First-principles data

crystal  symmetry  case  method  remark  calculated band gap [eV]  experimental value
CsGaTe2  Ama2  +1.5% shear strain between [100] and [001]  MN12-SX  -  2.0  -
CsGeBiBr₆  P312, no. 149  -  DFT-HSE06  -  3.5  -
CaSiF₆  R3̄, no. 148  -  DFT (LDA)  -  7.3  -
SbSe₂  C2/m, no. 12  ε_biax = -2% in the (001) plane  GW (G₀W₀@r2SCAN)  -  1.2  -
ZrTa₂Ti₃Sn₃  Amm2, no. 38  -  HISS  -  0.0  -
Li₂MnCl₄  I4̄, no. 82  ↑↑↓  DD-r2SCANH  -  8.0  -
baddeleyite-type TiO2  P21/c  -  mBEEF  -  2.8  TiO2 (phase not stated): band gap = 3.2 eV (pure)
As₂S₂Se  R3m, no. 160  with the lattice vectors of Sb₂S₂Se  GW (G₀W₀@r2SCAN)  -  0.6  unstrained As2S2Se (amorphous): optical gap = 2.1 eV
TaWS2Se2  Pm  -  HSE06+D3(BJ)  -  0.0  -
C₄MnNO₅  C2/c, no. 15  -  r2SCAN+D3(BJ)  -  2.6  -
Rh2Al3  P-3m1  -  DFT-HSE06  -  0.0  -
IrCo₂RuSi₄  Pmmm, no. 47  at p = 15 GPa  LDA (VWN)  -  0.0  -
ordered Ta₀.₅Nb₀.₅W₃  P4/mmm, no. 123  +3% equibiaxial strain in (001), other strain components zero  r2SCAN-L  -  0.0  -
Hf₂ZrSnS₈  P1, no. 1  -  GW (G₀W₀@PBEsol)  -  1.1  -
Al₂TiO₅  Pnnm, no. 58  at p = 20 GPa  DFT (LDA)  -  3.8  -
C18H16O4S2  P21/c  at 2 GPa  M11  -  8.1  -
alpha-MoTe₂  -  sheared by +1.5% between the [112̄0] and [0001] axes  DFT (LDA)  -  0.7  unstrained MoTe2 (2H, P63/mmc): band gap = 0.88 eV (300 K, infrared measurement at ambient conditions)
MgTi₃Ir₄  R3̄m, no. 166  -  rMS-RPBEl  -  0.0  -
InSbP₂O₈  C2/m, no. 12  -  DFT-HSE06  doubtful: two programs disagree under PBEsol  3.5  -
ordered PtSn₀.₅Ge₀.₅Se  P2₁, no. 4  ε_biax = -4.5% in the (001) plane  DFT-HSE06  -  0.8  -
ordered SnTaS₀.₅Se₃.₅  P3m1, no. 156  +1.6% equibiaxial strain in (0001), other strain components zero  MS0  -  0.0  -
YLuGe₂O₇  C2, no. 5  -  BLYP  -  4.0  -
AlSbSe₄  C2/m, no. 12  -  DFT-HSE06  -  0.0  -
Ru₂B₃  P6₃/mmc, no. 194  ε_biax = +2% in the (112̄0) plane  PBEsol+DMFT  -  0.0  -
V2S3Se  P3m1  on the lattice of Cr2S3Se  DFT (LDA)  -  0.0  -
SbCl₅  P2₁/c, no. 14  -  vdW-DF3-opt2  -  1.6  -
BeCu2SiTeSe3  P1  P1 order with 50% unlike pairs  PBEsol+D3  -  0.0  -
V₆WSi  Pm3̄, no. 200  -  HSEsol  -  0.0  -
YHfPt₂  P4/mmm, no. 123  -  DFT-HSE06  -  0.0  -
NaScSSe  R3m, no. 160  -  DFT-HSE06  -  2.3  -
Lu₃Cu₃SeS₅  P31m, no. 157  -  HISS  -  2.9  -
ScBiSeTe₂  R3̄m, no. 166  -  rev-vdW-DF2  -  0.0  -